Calculated properties

[DFT-PBE] Ru4GeSi3 (R3): calculated band gap = 0.20 eV
[DFT-PBE] AgAlSeS (I2_12_12_1), -1% isotropic strain within the (001) plane: energy relative to the unstrained cell = 0.857 meV/atom, mean in-plane stress, positive in tension = -0.576 GPa
[rev-vdW-DF2] Mg2SnGeO4 (Cm), -3% uniaxial deformation along [100], cell otherwise fixed: mean electron mass = 1.74 electron masses
[DFT-PBE] GeSi2O6 (C2), +1.5% shear, axes [100] and [010]: mean distance to the nearest neighbour = 1.645 Å, shortest distance from Si to its first shell of neighbours = 1.627 Å, longest distance from Si to its first shell of neighbours = 1.637 Å
[MEAM (force field)] L10 FePd: energy relative to the CuPt type structure = -64.18 meV/atom
[DFT-PBE] AuAlS2 (R3m): volume = 23.1 Å³ per atom
[PET-OMat-S (machine-learned potential)] RuCo2PdSi8 (Pmmm), at 12 GPa: volume = 13.3 Å³ per atom
[DFT-PBEsol] TiTaC2 (P4/mmm): elastic constant C13 = 126.8 GPa, elastic constant C33 = 670.2 GPa, elastic constant C44 = 190.5 GPa, Poisson's ratio (Hill average) = 0.211, longitudinal speed of sound in a polycrystal = 7.759 km/s, transverse speed of sound in a polycrystal = 4.693 km/s
[DFT-r2SCAN] CaPbHfTiO6 (Pm), at p = 3 GPa (remark: doubtful: the cells may differ in a second way, such as a distortion that only some of them made, so their differences needn't come from the stated change): longest distance from O to its first shell of neighbours = 2.201 Å, change in volume = -3.089 %
[LAK] ordered Pd2Ge0.75Si0.25 (Pmm2) (remark: doubtful: it includes the strain energy of another functional's geometry): energy of formation = -0.29 eV per atom
[SCAN] Ta2O5 (Pmmn), +1.5% uniaxial strain along [001]: calculated band gap = 2.82 eV [measured: unstrained Ta2O5 (phase not stated): band gap = 4.2 eV (300 K)]
[PBEsol+D3(BJ)] Al4PSb2As (Pm): hole mass (harmonic mean over directions) = 0.319 m_e
[GLLB-SC] Mg3ZnS3Se (Pmm2) (remark: doubtful): hole mass (harmonic mean over directions) = 0.725 m_e
[DFT-PBEsol] GaAlSe3 (Cm): energy of formation = -0.61 eV per atom
[SevenNet-0 (machine-learned potential)] Zr2S3Se (P3m1) (remark: doubtful: it includes the strain energy of another functional's geometry): energy of formation = -1.33 eV per atom
[DFT-PBEsol] tetragonal GeO2, +1% [001] uniaxial strain: volume = 9.4 Å³ per atom [measured: unstrained GeO2 (P42/mnm): volume = 9.21 Å³/atom (diffraction)]